DFT results

cubic Cs2RbFeF6 in Fm-3m, Co incorporated on the Fe sublattice (CoFe), 1 in 4 / r²SCAN / largest spin moment on one atom: 4.264 μB
rhombohedral KUF6(11-20) slab in R-3, 7.7 Å film / HISS / largest spin moment on one atom: 0.846 μB
cubic Tl2ReCl6 in Fm-3m / BLYP (remark: not the ground state) / largest spin moment on one atom: 2.101 μB
NpSeO5, isolated sheet / LDA+U / largest spin moment on one atom: 0.753 μB
triclinic CuFeBr3I in P1, Se incorporated on the Br sublattice (SeBr) (site 2 of 3), 1 in 12 / PBEsol / largest spin moment on one atom: 3.502 μB
Mn3Al9Si in P63/mmc / r2SCAN+rVV10 (remark: doubtful: the moment doesn't fit the electron count, so bands are partly filled on this k-mesh) / largest spin moment on one atom: 1.985 μB
monoclinic Ba2CoB2O6(100) slab in C2/m, 8.3 Å film / PBEsol (remark: not the ground state) / largest spin moment on one atom: 2.472 μB
triclinic V2O3F3 in P1 / r2SCAN+rVV10 / largest spin moment on one atom: 0.503 μB
orthorhombic Tl3FeCl5 in Fmmm / PBEsol+SOC / largest spin moment on one atom: 3.345 μB / largest orbital moment on one atom, in size: 0.146 μB
LaIrSbO6 in P312, (11-20) surface, 10.6 Å film / r²SCAN / largest spin moment on one atom: 0.657 μB
trigonal Ba5Cr5O14 in P-3m1, Mo incorporated on the Cr sublattice (MoCr) (site 3 of 3), 1 in 5 / r²SCAN (remark: not the ground state) / largest spin moment on one atom: 2.534 μB
hexagonal AgNiO2 in P63/mmc / HSE12 / largest spin moment on one atom: 1.291 μB; vs experiment: AgNiO2 (2H delafossite, charge-ordered tripled cell, P6322): ordered moment = 1.552 μB (for Ni, 4 K, neutron powder diffraction)
BaTiNiAs2, (100) film, about 12 Å thick, with Zr for the outermost Ti / HSE06 / largest spin moment on one atom: 0.843 μB
monoclinic Ag2Te3Mo3O16 in C2, neutral native Te interstitial (Te_i), 24-atom cell / r²SCAN (remark: doubtful: differences from other cells or methods may come from unequal k-meshes, smearings or other settings) / largest spin moment on one atom: 1.013 μB
trigonal TaCrN(10-10) slab in P31m, 13.1 Å film / r2SCAN+rVV10 / largest spin moment on one atom: 2.372 μB
FeRhS4 in P21/c, (010) surface, 11.0 Å film / r²SCAN / largest spin moment on one atom: 1.006 μB
tetragonal Ca2MnPt4Ga3 in P-4m2, neutral N interstitial (N_i), 30-atom cell / r2SCAN+rVV10 (remark: doubtful: the result may have an error that comes from the set-up or the analysis) / largest spin moment on one atom: 4.058 μB
tetragonal Mg3MnO4(100) slab in I4/mmm, 10.6 Å film / r²SCAN (remark: not the ground state) / largest spin moment on one atom: 4.338 μB
LuVO3 perovskite / rMS-RPBEl / largest spin moment on one atom: 1.853 μB; vs experiment: ordered moment = 1.2 μB (single crystal, for V, single-crystal neutron diffraction and spherical neutron polarimetry)
RbKAuSb in P21/m, neutral Rb vacancy, 32-atom cell / HSE06 (remark: doubtful: the result may have an error that comes from the set-up or the analysis) / largest spin moment on one atom: 0.106 μB
orthorhombic Mn2ZrWO8(010) slab in Cmmm, 7.0 Å film / r2SCAN+rVV10 (remark: not the ground state) / largest spin moment on one atom: 3.441 μB
cubic Rb2NaRuF6(110) slab in Fm-3m, 9.0 Å film / r2SCAN+D3(BJ) / largest spin moment on one atom: 0.709 μB
tetragonal CaWO4 in I41/amd, F incorporated on the O sublattice (FO), 1 in 24 / r²SCAN (remark: doubtful: two programs disagree under PBEsol) / largest spin moment on one atom: 0.307 μB
UNI in P4/nmm / HISS / largest spin moment on one atom: 1.637 μB
monoclinic FrCuCl3 in C2/c / r²SCAN / largest spin moment on one atom: 0.582 μB
thortveitite-type Sc2Ge2O7, Re incorporated on the Ge sublattice (ReGe), 1 in 6 / PBEsol (remark: doubtful: two programs disagree under PBEsol) / largest spin moment on one atom: 0.486 μB
monoclinic Sr6Sn2O in P21/c, neutral Sr vacancy (VSr) (site 3 of 3), 36-atom cell / r²SCAN / largest spin moment on one atom: 0.033 μB
monoclinic CsH4MnO2F4 in C2/c / r²SCAN / largest spin moment on one atom: 3.673 μB
monoclinic Bi12As4SbS23 in Cm / TM (remark: doubtful: the moment doesn't fit the electron count, so bands are partly filled on this k-mesh) / largest spin moment on one atom: 0.165 μB
monoclinic PdCuBr6 in C2/m, isolated sheet, 2 layers / r2SCAN+rVV10 / largest spin moment on one atom: 0.492 μB
orthorhombic ScCrO3(001) slab in Pnma, 10.0 Å film / HISS (remark: not the ground state) / largest spin moment on one atom: 2.583 μB
tetragonal Cs2VCl4Br2 in I4/mmm / HSE06 / largest spin moment on one atom: 1.069 μB